crystal; space group; method; mean atomic volume [Å³ per atom]; measured
PtHfTeSe6; P2/m; r2SCAN+rVV10; 24.5; -
Nb2Zn2Se5; P3m1; r2SCAN+rVV10; 21.1; -
Al4Mg2Se7S; R3m; DFT (r2SCAN); 24.3; -
alpha-manganese sesquioxide; Pbca; r2SCAN+U; 10.6; volume 10.44 Å³/atom (diffraction)